Task: estimate the r²SCAN+U result for Fe2Li2Mn3O10 (Cm, no. 8).
Answer: E_form -1.85 eV atom⁻¹

Task: estimate the r²SCAN+rVV10 result for Ag2S (Cmcm, no. 63).
Answer: E_form -0.11 eV atom⁻¹
Experiment gives Ag2S (α, orthorhombic, P21/c) a formation enthalpy of -32.6 kJ/mol (298 K).

Q: What does r²SCAN+rVV10 give for Au2Br6RbTl (P2_1/m, no. 11)?
A: The bulk elastic modulus is 19 GPa.

Task: estimate the DFT (PBE) result for B6BeTa2 (P6/mmm, no. 191).
Answer: atomic volume 8.7 Å³/atom

Q: What does DFT (r2SCAN) give for cubic double perovskite Ba2MgO6Re?
A: The ρ_calc is 7.31 g cm⁻³, the ΔE vs. competing phases is -47 meV atom⁻¹, the atomisation energy per atom is 5.75 eV atom⁻¹ and the D(EF) is 0.40 per eV per atom.

Q: What does DFT (r2SCAN) give for CaCu2Ga2 (I4/mmm)?
A: The atomic volume is 17.6 Å³/atom.

Task: estimate the hybrid DFT (HSE06) result for cubic F6GeK2.
Answer: E_form -2.87 eV atom⁻¹
In experiments on F6GeK2 (P-3m1), the formation enthalpy is -2603 kJ/mol (298 K).

Task: estimate the DFT (PBE) result for NaSiBO4 (I-4).
Answer: E_form -2.50 eV atom⁻¹

Q: What does DFT (r2SCAN) give for Bi2Cl13Mn2Tl3 (P1, no. 1) (remark: the magnetic order is undecided)?
A: The maximum magnetic moment on an individual atom is 4.41 Bohr magnetons, the saturation magnetization is 0.00 T and the ferromagnetic stabilization energy relative to the lowest competing magnetic order is 0.0 meV per magnetic atom.

Q: What does DFT (PBE) give for Nb3Co2Ni4Ga3 (P-3m1) (no spin)?
A: The shear modulus of elasticity is 38 GPa and the Young's modulus is 106 GPa.

Q: What does DFT (PBE) give for ordered Na0.5Li0.5SbO2 (Pc, no. 7)?
A: The net magnetic moment μ is 0.00 Bohr magnetons per atom.

Q: What does r²SCAN+rVV10 give for AuLaO2 (Pmmn, no. 59)?
A: The E_form is -2.25 eV atom⁻¹.

Task: estimate the r²SCAN+U result for MnO6Sr2Tc (I4/m, no. 87).
Answer: maximum magnetic moment on an individual atom 3.26 Bohr magnetons, saturation magnetization 0.20 T, abs(P(EF)) 90 % and ferromagnetic stabilization energy relative to the lowest competing magnetic order 29.9 meV per magnetic atom

Q: What does DFT (r2SCAN) give for CdNa2Pb (P6_3/mmc, no. 194)?
A: The atomic volume is 28.6 Å³/atom.
Measurements on CdNa2Pb (F-43m) find a volume of 25.22 Å³/atom (diffraction).

Task: estimate the r²SCAN+D4 result for S2I (Pban).
Answer: net magnetic moment μ 0.00 Bohr magnetons per atom

Q: What does DFT (r2SCAN) give for ordered CoSe0.5S1.5 (P2_1, no. 4)?
A: The atomic volume is 14.8 Å³/atom.

Q: What does DFT (r2SCAN) give for LiVO(PO4) (Pnma)?
A: The net magnetic moment μ is 0.00 Bohr magnetons per atom.

Task: estimate the r²SCAN linear response result for BaFeMnOSe2 (P2_1/m, no. 11) (transition: Néel).
Answer: linear-response Curie–Weiss temperature ΘCW -939 K, magnon bandwidth from linear-response theory 100 meV and spin-wave velocity vsw from linear-response theory 37.8 km/s

Q: What does r²SCAN+U give for F2V (I4_1/amd, no. 141)?
A: The atomic volume is 15.4 Å³/atom.
As measured, F2V (P42/mnm) has a volume of 12.44 Å³/atom (diffraction).

Task: estimate the the learned potential PET-OMat, at its own relaxed structure and not DFT's result for Ba5La2MnSi2 (Amm2).
Answer: volume after relaxation with a machine learning potential 42.39 Å³/atom, ML-potential energy of formation for structures optimised with the same potential -0.250 eV atom⁻¹ and MLIP energy above competing phases (MLIP-relaxed structures) 48 meV atom⁻¹

Q: What does r²SCAN+rVV10 give for ClOF3 (P21/m)?
A: The atomic volume is 14.0 Å³/atom.

Task: estimate the r²SCAN+rVV10 result for AgCrSe2 (R3m, no. 160).
Answer: atomic volume 20.8 Å³/atom
Experimentally, it has a volume of 20.74 Å³/atom (300 K, diffraction).

Task: estimate the HSE06, on r²SCAN+rVV10's cells result for CsCuBr2 (C2/c).
Answer: linear pressure coefficient of Eg from HSE06 115 meV per GPa and derivative of the HSE06 energy gap with respect to ln V -1.94 eV

Q: What does DFT (r2SCAN) give for BaNiS2 (Cmcm, no. 63)?
A: The ρ_calc is 4.78 g cm⁻³, the atomisation energy per atom is 4.52 eV atom⁻¹ and the D(EF) is 0.49 per eV per atom.
Measurements on BaNiS2 (tetragonal, P4/nmm) find a density of 4.93 g/cm³ (single crystal, from cell volume, X-ray).

Q: What does DFT (r2SCAN) give for Cr2MnSe4 (C2/m, no. 12)?
A: The calculated Eg^dir is 0.95 eV.

Q: What does r²SCAN+rVV10 give for Rb3Sb7 (R3m, no. 160)?
A: The atomic volume is 46.0 Å³/atom.

Task: estimate the DFT (r2SCAN) result for EuIr4Sc (F-43m, no. 216).
Answer: shear modulus of elasticity 69 GPa and Young's modulus 185 GPa

Q: What does DFT (r2SCAN) give for scheelite-type BiF4Li (gap: HSE06, wavelength: 589, thickness: 500)?
A: The calculated Kane energy parameter of the lowest vertical band-to-band transition is 0.40 eV.

Q: What does r²SCAN+U give for LiO3V (C2/m, no. 12)?
A: The calculated band gap is 3.52 eV.
In experiments on LiO3V (C2/c), the band gap is 3.1 eV (powder, 295 K, diffuse reflectance).

Q: What does r²SCAN+rVV10 give for ClF5NRe (P2_1/m, no. 11)?
A: The ρ_calc is 4.48 g cm⁻³, the ΔE vs. competing phases is 110 meV atom⁻¹ and the atomisation energy per atom is 4.05 eV atom⁻¹.

Q: What does DFT (r2SCAN) give for BaSrPI (R-3m)?
A: The net magnetic moment μ is 0.00 Bohr magnetons per atom.

Task: estimate the DFT (PBE) result for NbOs2Ti (Fm-3m, no. 225).
Answer: atomic volume 15.5 Å³/atom